formula	space group	system	theory	theoretical band gap [eV]	measured
Ba3Pb5S8	#1	-	DD-r2SCANH with spin-orbit coupling	1.6	-
La2SnS5	Pbam	-	DFT-HSE06	0.6	-
Sr3ZnNb2O9	#164	-	DFT-HSE06	4.3	-
alpha-LiBO2	-	-	DFT-HSE06	7.5	optical gap 7.56 eV (vacuum-UV transmission cutoff)
LaIrP	#198	-	DFT-r2SCAN	0.0	LaIrP (I41md): band gap 0 eV (a metal, no gap)
Li3Au2I5	#21	-	DFT-HSE06	3.1	-
WO2F2	Cc	-	r2SCAN+rVV10	3.3	-
CsAgO	#63	-	DD-r2SCANH with spin-orbit coupling	3.4	-
HgSiSe3	#136	-	G0W0 with spin-orbit coupling	2.5	-
TlGeCl3	R3c	-	DFT-HSE06	4.1	-
Pt2InSe3	#166	-	DFT-HSE06	0.2	-
Mg2TiS4	#65	start: r²SCAN	GW (G0W0@r2SCAN)	1.8	-
beta-BiI	C2/m	-	DFT-HSE06	1.1	band gap 0.09 eV (ARPES)
LiAsF6	#148	-	DFT-r2SCAN	6.7	-
NbSeBr	#160	-	HSE06+D3	1.1	-
BaSnP2S6	#4	-	DFT-HSE06	3.4	-
Lu(BF4)F2	#61	-	DFT-HSE06	9.9	-
Li6BeO4	#63	-	an optimally tuned hybrid	8.8	-
MgPtGa2	#225	-	DFT-r2SCAN	0.0	-
Ba2CdSe3	#62	-	DD-RSH-CAM with spin-orbit coupling	3.0	-
Ra2LaTaO6	#148	-	DFT-HSE06	5.1	-
Cu2ZnZrTe4	P-42m	-	DFT-HSE06	2.0	-
double perovskite Ba2MgMoO6	-	-	an optimally tuned hybrid with spin-orbit coupling	4.0	band gap 2.7 eV (powder, diffuse reflectance)
Ta3Ge2	#127	-	DFT-r2SCAN	0.0	-